DFT results

Calculations on InAl₂N₃ (P3̄m1, trigonal) with r2SCAN yield a lattice parameter a of 3.001 angstrom, a c of 7.454 angstrom, a theoretical density of 6.020 g cm⁻³, an average nearest-neighbor distance ⟨d_NN⟩ of 2.096 angstrom, a shortest N–neighbor distance in the first coordination shell of 2.055 angstrom and a longest center-to-vertex distance in the N coordination polyhedron of 2.268 angstrom.
Calculations on In2Ga2AlAs5 (Imm2) with PET-OMAD-S (machine-learned potential) yield an enthalpy of formation of -0.28 eV per atom.
Calculations on Sr₄SnS₅ (I4/mmm, tetragonal) with PBEsol (remark: without LO-TO splitting) yield a maximum zone-center phonon frequency (no LO-TO splitting) of 265 cm^-1.
With r2SCAN, we obtain for ordered Ge₀.₆₂₅Si₀.₃₇₅ (Cm, monoclinic) (+1% biaxial strain in the (010) plane) a strain energy of 2.557 meV per atom and an average in-plane stress (tensile positive) of 1.863 GPa.
With SevenNet-0 (machine-learned potential), we obtain for scheelite-type LuVO₄ (I4₁/a, tetragonal) (-2.4% biaxial strain in the (110) plane) an average volume per atom of 11.3 Å³ per atom. In experiments on unstrained LuVO4 (I41/amd), the volume is 12.80 Å³/atom (298 K, diffraction).
Calculations on LaSBr (Pmmn, orthorhombic) (on the lattice of DySBr) with HSE06+BSE yield a n_BSE(589 nm) of 2.447.
Calculations on MgO (Fm-3m) (+3% shear strain between [001] and [110]) with DSH yield a calculated smallest valence-to-conduction band gap at the same k-point of 8.345 eV. As measured, unstrained MgO (rock-salt, Fm-3m) has a band gap of 7.8 eV (approximate).
With HSE06, we obtain for PbSi3Ge4 (P3m1) (remark: doubtful: it includes the strain energy of another functional's geometry) an enthalpy of formation of 0.17 eV per atom.
Calculations on Al₂SnTe (I4̄2d, tetragonal) with PET-OMat-S (machine-learned potential) (remark: without LO-TO splitting) yield a maximum zone-center phonon frequency (no LO-TO splitting) of 326 cm^-1.
With EAM (force field), we obtain for AuCu3 (R-3m) an average volume per atom of 13.2 Å³ per atom. As measured, AuCu3 (Pm-3m) has a volume of 13.08 Å³/atom (diffraction).
With PBEsol, we obtain for MnCo2Al (Fm-3m) a lowest ω_opt(Γ) (< 0 if imaginary) of 246.1 cm^-1.
Calculations on CsYLuF₇ (Amm2, orthorhombic) with PBEsol (remark: without LO-TO splitting) yield a maximum zone-center phonon frequency (no LO-TO splitting) of 490 cm^-1.